First-principles data

The (110) surface of MnCo2Ti [Fm-3m, #225] (4.0-Å-thick slab) was studied in MACE-MPA-0 (machine-learned potential), where its surface formation energy equals 1.85 J/m^2.
Experimentally, Fe (bcc, Im-3m) has a mean surface energy of 2.1 J/m². The (0001) surface of hcp iron (9.5-Å-thick slab) was studied in EAM (force field), where its surface formation energy equals 2.27 J/m^2.
Within PBE0, Y2MgTe4 [P-6m2, #187] is found to have a computed largest gap near EF of 2.521 eV and a computed occupied-unoccupied gap of 2.521 eV.
Within PBEsol, a (111) thin film of Ga2Au (approximately 14 Å thick, with Sb on the outermost Ga sites) is found to have a computed bandgap of 0.00 eV.
The (010) surface of CdAs [Pbca, #61] (11.7-Å-thick slab) was studied in PBE+D3, where its electron affinity (EA) equals 4.00 eV.
Within PBEsol, the (100) surface of B19 PtTi (9.1-Å-thick slab) (remark: doubtful: the cells may differ in a second way, such as a distortion that only some of them made, so their differences needn't come from the stated change) is found to have a WF of 4.52 eV.
Within revTPSS, the (010) surface of HZO (HfZrO4) [Pc, #7] (5.2-Å-thick slab) is found to have a valence band maximum below the vacuum level of 7.28 eV.
Within PBE+D3(BJ), an antimony substitutional on sulfur (site 6 of 7) in Mo3NbS7Se [P3m1, #156] (site fraction 1/21) is found to have a lattice constant a of 3.181 Å, a length of lattice vector c of 24.72 Å, a doped-site bond distance d_avg, averaged over the 3 nearest neighbours of 2.940 Å and a per-atom volume change ΔV/V0 of 1.053 %.
As measured, HfO2 (phase not stated) has a band gap of 6.0 eV (gate dielectric). HfO2 [Pbca] was studied in HSE06@PBE, where its computed bandgap equals 5.79 eV.
Within PBE, the (110) surface of B2 RhAl [Pm-3m] (17.0 Å film) is found to have an average nearest-neighbor distance of 2.555 Å, a film thickness measured between the outermost atomic centers of 15.04 Å and a shortest nearest-neighbor distance of 2.497 Å.
Within PBE, a neutral vacancy on the oxygen sublattice (site 3 of 3) in theta-alumina [C2/m, #12] (supercell of 30 atoms, under aluminum-rich conditions) (remark: doubtful: it includes the strain energy of another functional's geometry) is found to have a formation enthalpy of 1.62 eV.
In the lab, bulk Ag (Fm-3m) shows a band gap of 0 eV (a metal, no gap). Within PBE, the (111) surface of silver (Ag) [Fm-3m, #225] (14.4-Å-thick slab) is found to have a computed bandgap of 0.00 eV.
The (001) surface of tungsten digermanide (WGe2) [I4/mmm, #139] (4.1-Å-thick slab) was studied in PBEsol, where its WF equals 4.56 eV.
Within r2SCAN, a tantalum substitutional on niobium (site 3 of 5) in Nb5C2N3 [Cm, #8] (site fraction 1/15) is found to have a substitutional energy of -0.05 eV.
Within Tersoff (force field), Si7Ge [P-43m, #215] is found to have a compression modulus of 95 GPa.
Measurements on CsCl (Pm-3m) find an ionisation energy of 7.71 eV (photoelectric threshold). Within LDA, the (110) surface of α-cesium chloride (8.6-Å-thick slab) is found to have a valence band maximum below the vacuum level of 5.48 eV.
thallium gallium diselenide (TlGaSe2) [I4/mcm, #140] was studied in SevenNet-l3i5 (machine-learned potential), where its frequency of the highest optical mode at Γ in the computed cell equals 253.6 cm-1.
In experiments on BaZrO3 (cubic perovskite, Pm-3m), the band gap is 4.8 eV (powder, UV-visible spectroscopy). Within PBEsol0, barium zirconate (BaZrO3) [Imma, #74] is found to have a computed bandgap of 5.41 eV.
Measurements on Bi2Te3 (R-3m) find a volume of 33.95 Å³/atom (diffraction). bismuth telluride (Bi2Te3) [R-3m, #166] was studied in PET-MAD-S 1.6+D3(BJ) (machine-learned potential), where its average volume per atom equals 35.0 Å³ per atom.
Within r2SCAN, a (110) film of LiZnP (about 14 Å thick, with Ag for the outermost Li) is found to have a computed direct band gap of 1.027 eV.
Within SCAN, GaAl3P4 [P-43m, #215] is found to have an enthalpy of mixing ΔH_mix from the F-43m end members GaP and AlP of 1.915 meV atom⁻¹.
The (10-10) surface of epsilon-tantalum nitride [P-62m, #189] (16.5-Å-thick slab) was studied in MACE-MPA-0 (machine-learned potential), where its surface formation energy equals 1.73 J/m^2.
A neutral vacancy on the palladium sublattice in L12 AuPd3 (supercell of 32 atoms, under gold-rich conditions) was studied in PBE (remark: doubtful), where its formation enthalpy equals 1.05 eV.
A (10-10) thin film of zinc selenide (ZnSe) (approximately 14 Å thick, with Te on the outermost Se sites) was studied in PBEsol, where its average nearest-neighbor distance equals 2.439 Å, its distance between the outermost atomic planes equals 12.49 Å and its minimum distance d_min from a substitution site to any atom in the rest of the slab equals 2.494 Å.